Simulation summary

With DFT (PBEsol), we obtain for TiO2 (P3221, #154) a theoretical energy gap of 3.4 eV. When TiO2 (anatase, I41/amd) is measured, the band gap is 3.2 eV.
Calculations on GeSi2O6 (C222, #21) with GLLB-SC yield a theoretical energy gap of 8.1 eV.
With DFT (PBEsol), we obtain for CsH2PO4 (P21) (-2.4% biaxial strain in the (001) plane, other dimensions held) a theoretical energy gap of 5.5 eV.
Calculations on Ti3PtSi4 (Pm) (+3% biaxial strain in the (001) plane) with DFT (PBE) yield a theoretical energy gap of 0.0 eV.
With rSCAN, we obtain for SbGaP2 (P3m1, #156) a theoretical energy gap of 0.0 eV.
With HSE06@PBE, we obtain for As2Si3O9 (P63/m) a theoretical energy gap of 6.4 eV.
Calculations on hexagonal NiS with HSE03 yield a theoretical energy gap of 0.0 eV. In experiments on it, the band gap is 0.15 eV (hexagonal NiAs-type, low-temperature phase, single crystal, optical reflectivity).
With DFT (PBE), we obtain for NbNO (I41md, #109) (at 8 GPa) a theoretical energy gap of 1.1 eV. Measurements on NbNO (P21/c) find a band gap of 2.1 eV (film).
With DFT (r2SCAN), we obtain for Ag3CuNi2Sn2 (Pm, #6) (+2% strain along [001], no Poisson relaxation) a theoretical energy gap of 0.0 eV.
Calculations on a sheet of WZrS3Se with hybrid DFT (HSE06) yield a theoretical energy gap of 0.0 eV.
Calculations on Cs2S3 (Cmc21, #36) with DFT-LDA yield a theoretical energy gap of 1.2 eV.
Calculations on CrNbF6 (I4/mmm) with PBE+U yield a theoretical energy gap of 0.2 eV.
Calculations on In5Ga2P4As3 (R3m) (+3% biaxial strain in the (11-20) plane, other dimensions held) with DFT (PBE) yield a theoretical energy gap of 0.0 eV.
Calculations on W2S3Se (Pmm2, #25) with PBE+D3(BJ) yield a theoretical energy gap of 0.8 eV.
Calculations on ZnSiO3 (Ibam, #72) (starting from the Ibam structure) with DFT (PBEsol) yield a theoretical energy gap of 3.4 eV.
Calculations on CdI2-type SnSe2 (under +6.75% shear between [11-20] and [1-100]) with DFT-LDA yield a theoretical energy gap of 0.0 eV. Experiment gives unstrained SnSe2 (1T layered hexagonal (trigonal), P-3m1) a band gap of 1.0 eV (optical absorption).
Calculations on a two-dimensional crystal of Sb2SeTe2 with hybrid DFT (HSE06) yield a theoretical energy gap of 1.2 eV.
With DFT (PBEsol), we obtain for Ti3Ga (Fm-3m, #225) a theoretical energy gap of 0.0 eV.
Calculations on MgZn2Se3 (P3m1, #156) with GW (G0W0 from PBE) yield a theoretical energy gap of 2.4 eV.
With DFT (PBEsol), we obtain for 2H-SnS2 (P-3m1, #164) (-3.6% biaxial strain parallel to (0001), zero out-of-plane strain) a theoretical energy gap of 1.2 eV. When SnS2 (P-3m1) is measured, the band gap is 2.1 eV (n-type).
With DFT-LDA, we obtain for ZrTi3Si3Ge (Pm, #6) (+1.2% equibiaxial strain in (001)) a theoretical energy gap of 0.0 eV.
Calculations on zinc blende GeC (+1% equibiaxial strain in (001)) with GFN1-xTB (tight binding) yield a theoretical energy gap of 2.8 eV.
Calculations on GeSiN2O (P21, #4) with PBE0@PBE yield a theoretical energy gap of 5.9 eV.
Calculations on HfSi5N8 (F-43m) with HSE06@PBE yield a theoretical energy gap of 4.5 eV.
Calculations on SrAl2HfO6 (R32, #155) with DFT (r2SCAN) yield a theoretical energy gap of 4.4 eV.
Calculations on α-GeS (+3.6% equibiaxial strain in (100)) with HSE06@PBE yield a theoretical energy gap of 2.0 eV. Experimentally, unstrained GeS (Pnma) has a band gap of 1.8 eV (300 K).
With hybrid DFT (HSE06), we obtain for MnAs2O6 (P-31m, #162) a theoretical energy gap of 2.7 eV.
Calculations on Mn2ZrTiO6 (R3, #146) (+1.5% equibiaxial strain in (0001)) with revPBE yield a theoretical energy gap of 1.2 eV.
Calculations on tetragonal GeO2 ([100] axis strained uniaxially by -2%) with PBEsol+D3(BJ) yield a theoretical energy gap of 1.7 eV. When unstrained GeO2 (rutile, P42/mnm) is measured, the band gap is 4.68 eV (10 K, optical absorption).
With PBE+D3(BJ), we obtain for Sn3Si (P3m1, #156) (-3% biaxial strain parallel to (0001), zero out-of-plane strain) a theoretical energy gap of 0.0 eV.
Calculations on a two-dimensional crystal of Sc2Sb2S3Te2Se with DFT (PBE) yield a theoretical energy gap of 1.0 eV.
Calculations on BaPb2As2O8 (P1, #1) (-1% equibiaxial strain in (010)) with DFT (PBEsol) yield a theoretical energy gap of 3.2 eV.